* monoclinic S1 Te5 Zn6 in C2/m: DFT-HSE06 calculated band gap 0.00 eV
* trigonal ordered MoS<sub>0.5</sub>Se<sub>1.5</sub> in P3m1, ε<sub>biax</sub> = +1.5% in the (0001) plane: GFN1-xTB (tight binding) (remark: doubtful: it relaxed to a cell whose proportions differ from the given one's by over 8%) lowest optical phonon at the zone centre (negative if imaginary) 14.92 cm⁻¹
* monoclinic Ca1 In2 O6 Si1 in Cc, under biaxial strain of -3.6% in the (001) plane, other dimensions fixed: EV93 (remark: doubtful) hole mass (harmonic mean over directions) 2.351 m_e
* 1T-TaS<sub>2</sub>: PET-OMat-S (machine-learned potential) (remark: doubtful: it includes the strain energy of another functional's geometry) formation energy -1.03 eV per atom; vs measured: TaS2 (phase not stated): formation enthalpy = -354 kJ/mol (298.15 K)
* monoclinic Au3 In4 Mg2 Sr2 Zn1 in Cm: r2SCAN+rVV10 density of states within about 0.4 eV of the Fermi level 0.351 states/eV per atom
* orthorhombic Co1 Si1 Ta1 in Cmcm: DFT-PBEsol lowest optical phonon at the zone centre (negative if imaginary) 115.5 cm⁻¹
* tetragonal Hf1 Pd4 Pt2 Zr1 in P4/mmm: MACE-MPA-0 (machine-learned potential) elastic constant C44 104.7 GPa, Poisson's ratio (Hill average) 0.302, longitudinal speed of sound in a polycrystal 5.002 km/s, transverse speed of sound in a polycrystal 2.665 km/s, elastic Debye temperature 349.3 K
* orthorhombic Sc2 Se3 in Fddd: DFT (LDA) (remark: doubtful) electron effective mass 0.40 electron masses
* C4N5S3 in P-1, at 4 GPa: optB88-vdW density of states within about 0.4 eV of the Fermi level 0.152 states/eV per atom
* tetragonal Al1 Fe3 Pt12 in P4/mmm, ε<sub>biax</sub> = +2.25% in the (001) plane: DFT-PBEsol lattice constant a 3.956 Å, lattice constant c 14.95 Å, density 17.99 g/cm³, mean distance to the nearest neighbour 2.714 Å, shortest distance from Fe to its first shell of neighbours 2.705 Å, longest distance from Fe to its first shell of neighbours 2.798 Å
* tetragonal Ge1 In2 S4 in I-4m2: DFT-r2SCAN lattice constant a 5.410 Å, lattice constant c 10.34 Å, density 4.727 g/cm³, mean distance to the nearest neighbour 2.551 Å, shortest distance from Ge to its first shell of neighbours 2.611 Å, longest distance from Ge to its first shell of neighbours 2.705 Å
* monoclinic Cu2 Hf1 Te3 in C2/m, uniaxial [100] strain of -1.2%: BEEF-vdW energy relative to the unstrained cell 0.873 meV/atom, uniaxial stress, positive in tension -0.861 GPa
* tetragonal Cr1 Mn4 Nb5 in P4/mmm, ε<sub>biax</sub> = -1.5% in the (001) plane: DFT-r2SCAN (remark: doubtful: the run may have ended in a false, metastable or unconverged electronic or spin state) magnetic moment 0.00 μB per atom
* In5N3As2 in I4/mmm: DFT-r2SCAN volume 17.6 Å³ per atom
* cubic Ca8 Pd1 in Fm-3m: vdW-DF-cx (remark: doubtful) density of states within about 0.2 eV of the Fermi level 0.960 states/eV per atom
* MgSnPBi in I212121: mTASK calculated band gap 1.08 eV
* RuCoNi2Al6 in P3m1: HSE12 volume 13.8 Å³ per atom
* trigonal S1 Ta1 Te3 Zr1 in P3m1, ε<sub>biax</sub> = +1.5% in the (0001) plane: r2SCAN+D3(BJ) density of states within about 0.2 eV of the Fermi level 0.617 states/eV per atom, energy relative to the unstrained cell 3.871 meV/atom, mean in-plane stress, positive in tension 1.599 GPa
* Nb4W5 in P-3m1: DFT-HSE06 formation energy -0.06 eV per atom
* tetragonal Co1 Ga1 Sc2 in P4/mmm: r2SCAN+rVV10 magnetic moment 0.19 μB per atom
* beta-Zn2V2O7 in C2/m, -3% biaxial strain in the (001) plane: v2-sregTM calculated smallest direct gap 2.623 eV
* monoclinic Co2 Cu3 Ni1 Sn2 in Pm, uniaxial [001] strain of -1%: DFT-r2SCAN magnetic moment 0.36 μB per atom
* orthorhombic Ca1 N1 Ta3 in Cmcm: DFT-HSE06 (remark: doubtful: it includes the strain energy of another functional's geometry) formation energy -0.11 eV per atom
* Mg2LiAlSe4 in I-42m: EV93 calculated band gap 3.64 eV
* Ca2Rh3P in R-3m: DFT-PBEsol volume 16.4 Å³ per atom
* triclinic B2 Cu2 S3 Se1 in P1: DFT-HSE06 density 4.545 g/cm³, mean distance to the nearest neighbour 2.037 Å, lattice constant a 5.802 Å, lattice constant b 5.802 Å, lattice constant c 7.219 Å
* gurimite (Ba<sub>3</sub>V<sub>2</sub>O<sub>8</sub>), ε<sub>biax</sub> = +1% in the (0001) plane: DFT-PBEsol volume 15.7 Å³ per atom; vs measured: unstrained Ba3V2O8 (R-3m): volume = 15.79 Å³/atom (diffraction)
* cubic Cs<sub>2</sub>AgBiBr<sub>6</sub>, ε<sub>biax</sub> = +2.4% in the (001) plane: SCAN hole mass (harmonic mean over directions) 0.344 m_e, energy relative to the unstrained cell 5.104 meV/atom, mean in-plane stress, positive in tension 0.934 GPa
* orthorhombic Nb1 Pd1 Si1 in Pnma, ε<sub>biax</sub> = -1.2% in the (010) plane: DFT-HSE06 volume 14.8 Å³ per atom
* UMo6S8 in R-3, +1% biaxial strain in the (10-10) plane: DFT-PBEsol density of states within about 0.4 eV of the Fermi level 0.534 states/eV per atom, spin polarisation near the Fermi level 74.48 %, energy relative to the unstrained cell 2.446 meV/atom, mean in-plane stress, positive in tension 2.227 GPa
* tetragonal Ag2 Mn1 Se4 Si1 in I-4: PBEsol+U magnetic moment 0.00 μB per atom
* trigonal Al5 As4 In1 Sb2 in P3m1: DFT-r2SCAN density 4.236 g/cm³, mean distance to the nearest neighbour 2.502 Å, lattice constant a 4.184 Å, lattice constant c 20.51 Å, mean distance from the Sb site to its 4 nearest neighbours 2.643 Å